{"formula": "TiNiAgAl", "sg": "F-43m, #216", "xc": "HSE06 hybrid DFT", "density of states within about 0.2 eV of the Fermi level [states/eV per atom]": 0.368, "mean Fermi velocity [10⁵ m/s]": 3.404, "shear modulus (Hill average) [GPa]": 33.92, "Young's modulus (Hill average) [GPa]": 93.98, "elastic constant C11 [GPa]": 215.2, "elastic constant C12 [GPa]": 64.01}
{"formula": "CaCo2Pb2", "sg": "I4/mmm", "xc": "r2SCAN meta-GGA", "calculated band gap [eV]": 0.0}
{"formula": "lanthanum yttrium oxide", "sg": "Imma, #74", "xc": "r2SCAN meta-GGA", "bulk modulus [GPa]": 136}
{"formula": "KYZnCl6", "sg": "P312, #149", "xc": "DFT (PBEsol)", "bulk modulus [GPa]": 17}
{"formula": "C5H9I4Hg2NO2", "sg": "P1, #1", "xc": "r2SCAN+rVV10", "electron effective mass [m_e]": 1.01}
{"formula": "CaP2GeO6", "sg": "R-3, #148", "xc": "DFT (PBEsol)", "remark": "doubtful: the cell's symmetry or starting geometry may have kept it from a lower structure", "formation energy [eV/atom]": -1.9}
{"formula": "GaTeS", "sg": "P21/c, #14", "xc": "r2SCAN meta-GGA", "remark": "doubtful: the gap is so narrow that the bands may be crossed or inverted", "calculated band gap [eV]": 0.0}
{"formula": "C4Te6", "sg": "P21/c, #14", "xc": "DFT-LDA", "hole mass (harmonic mean over directions) [m_e]": 0.685}
{"formula": "Mo6SnSi", "sg": "P4/mmm, #123", "xc": "DFT (PBEsol)", "bulk modulus [GPa]": 240}
{"formula": "body-centered tetragonal niobium dioxide", "sg": "I41/a, #88", "case": "under 6 GPa", "measured": "NbO2 (I41/a) at ambient pressure: volume 11.69 Å³/atom (diffraction)", "xc": "CAM-B3LYP", "volume [Å³/atom]": 11}
{"formula": "GeSiO3", "sg": "Pm-3m, #221", "xc": "HSE06+BSE", "reflectance at 589 nm [%]": 21.44, "refractive index at 589 nm": 2.725}
{"formula": "AgSnSb", "sg": "P3m1, #156", "case": "(0001) biaxial strain, ε = +1%", "xc": "vdW-DF-C09", "remark": "doubtful: it relaxed to a cell whose proportions differ from the given one's by over 8%", "volume [Å³/atom]": 25}